1. Be2SiO4 [I-4]: r2SCAN, Reuss's bound at 300 K B_R (300 K, r2SCAN) 153.1 GPa [observed: Be2SiO4 (phenakite, R-3): bulk modulus 208.6 GPa (298 K)]
2. Al3TiHf3 [P6mm]: r2SCAN, Reuss's bound at 300 K B_R (300 K, r2SCAN) 119.5 GPa
3. BeLi6O4 [C2/c]: r2SCAN, Reuss's bound at 300 K B_R (300 K, r2SCAN) 73.4 GPa
4. L21 TiMn2Si: r2SCAN, Reuss's bound at 300 K B_R (300 K, r2SCAN) 204.8 GPa
5. Ca6HfO8 [Fm-3m]: r2SCAN, Reuss's bound at 300 K B_R (300 K, r2SCAN) 103.9 GPa
6. Pt3W [P63/mmc]: r2SCAN, Reuss's bound at 300 K B_R (300 K, r2SCAN) 289.0 GPa
7. spinel Co2MgO4: r2SCAN, Reuss's bound at 300 K B_R (300 K, r2SCAN) 207.9 GPa
8. Zn2Ni [Pnma]: r2SCAN, Reuss's bound at 300 K B_R (300 K, r2SCAN) 131.5 GPa
9. Pb2Sb2O7 [Ima2]: r2SCAN, Reuss's bound at 300 K B_R (300 K, r2SCAN) 122.4 GPa
10. rhombohedral Lu6MoO12 [R-3]: r2SCAN, Reuss's bound at 300 K B_R (300 K, r2SCAN) 157.7 GPa
11. Cu3Hf [Pmmn]: r2SCAN, Reuss's bound at 300 K B_R (300 K, r2SCAN) 146.5 GPa
12. Ga3ScS6 [P-31c]: r2SCAN, Reuss's bound at 300 K B_R (300 K, r2SCAN) 13.9 GPa
13. Tm6HoS8 [Fm-3m]: r2SCAN, Reuss's bound at 300 K B_R (300 K, r2SCAN) 90.5 GPa
14. BeTe [F-43m]: r2SCAN, Reuss's bound at 300 K B_R (300 K, r2SCAN) 57.0 GPa [observed: bulk modulus 66.8 GPa (zinc blende (B3), powder, 300 K)]
15. zircon-type ScAsO4 [I41/amd]: r2SCAN, Reuss's bound at 300 K B_R (300 K, r2SCAN) 150.7 GPa
16. Mg2SiO4 [I-42d]: r2SCAN, Reuss's bound at 300 K B_R (300 K, r2SCAN) 55.7 GPa [observed: Mg2SiO4 (forsterite, Pnma): bulk modulus 128.8 GPa (298 K, adiabatic, resonance ultrasonic spectroscopy)]
17. PdMgF6 [R-3]: r2SCAN, Reuss's bound at 300 K B_R (300 K, r2SCAN) 29.6 GPa
18. TmZr2 [P6/mmm]: r2SCAN, Reuss's bound at 300 K B_R (300 K, r2SCAN) 74.5 GPa
19. PdRuAs6 [Pn-3]: r2SCAN, Reuss's bound at 300 K B_R (300 K, r2SCAN) 116.4 GPa
20. WY2O6 [P2/c]: r2SCAN, Reuss's bound at 300 K B_R (300 K, r2SCAN) 157.0 GPa
21. V2ZrCrO6 [R3]: r2SCAN, Reuss's bound at 300 K B_R (300 K, r2SCAN) 198.4 GPa
22. Li3Zn2Sn4 [P63/mmc]: r2SCAN, Reuss's bound at 300 K B_R (300 K, r2SCAN) 42.4 GPa
23. Bi4Au3Sm3 [I-43d]: r2SCAN, Reuss's bound at 300 K B_R (300 K, r2SCAN) 71.9 GPa
24. Ni3Li [Imm2]: r2SCAN, Reuss's bound at 300 K B_R (300 K, r2SCAN) 138.7 GPa